DFT results

Task: estimate the DFT-r2SCAN result for the scandium magnesium germanide ScMgGe (#62).
Answer: magnetic moment 0.14 μB/atom

Q: What does a learned potential, which relaxed it where DFT didn't give for intermetallic CsPd$_3$Bi$_4$ (#166)?
A: The volume, as a learned potential alone relaxes it is 31.14 Å³ per atom, the formation energy, as a learned potential alone relaxes it is -0.260 eV per atom and the energy above rivals, as a learned potential alone relaxes it is 91 meV per atom.

Task: estimate the DFT-HSE06 result for CdBiO$_2$I (#11).
Answer: calculated least direct gap 3.04 eV, density 6.79 g/cm³ and energy above competing phases -34 meV/atom
In experiments on CdBiO2I (alloy, I4/mmm), the band gap is 2.52 eV (nanostructure, optical absorption edge).

Task: estimate the r2SCAN+rVV10 result for the lithium silver niobium oxide LiAgNb$_2$O$_6$ (#9).
Answer: formation energy -2.45 eV/atom

Task: estimate the DFT-r2SCAN result for CsBrF (#139).
Answer: formation energy -1.97 eV/atom

Q: What does DFT-HSE06 give for the zirconium tin oxide Zr$_2$SnO$_5$ (#14)?
A: The calculated least direct gap is 3.36 eV.

Task: estimate the r2SCAN+rVV10 result for the scandium chloride Sc$_2$Cl$_3$ (#12) (remark: without LO-TO splitting).
Answer: highest zone-center phonon 332 cm-1

Task: estimate the DFT-HSE06 result for monoclinic GeAs (C2/m).
Answer: calculated least direct gap 0.95 eV
When it is measured, the band gap is 0.8 eV (monoclinic layered, single crystal, 77 K, scanning tunnelling spectroscopy).

Task: estimate the Boltzmann equation in r2SCAN, with As's mass set to 31 result for Be$_2$Na$_2$AsP (#59) (temperature: 300, mass of: As, mass: 31.0).
Answer: share of the lattice thermal conductivity that is tunnelling between modes at 300 K by the Boltzmann equation in r2SCAN, with one element's mass changed 1 %, share of the heat-carrying phonons' scattering that is by four-phonon collisions at 300 K by the Boltzmann equation in r2SCAN, with one element's mass changed 21 % and free path beyond which half of the heat is carried at 300 K by the Boltzmann equation in r2SCAN, with one element's mass changed 19.3 nm

Q: What does DFT-r2SCAN give for the sodium thorium titanium oxide Na$_2$ThTi$_3$O$_9$ (#62) (remark: without LO-TO splitting)?
A: The highest zone-center phonon is 897 cm-1.

Q: What does an optimally tuned hybrid with spin-orbit coupling give for Cs2SrP6 (P6/m)?
A: The calculated band gap is 1.58 eV.

Task: estimate the HSE06, on the structure from rev-vdW-DF2, of the electrons alone, at long wavelengths result for the sodium strontium nitride NaSrN (#129).
Answer: refractive index in HSE06 2.425 and birefringence in HSE06 0.120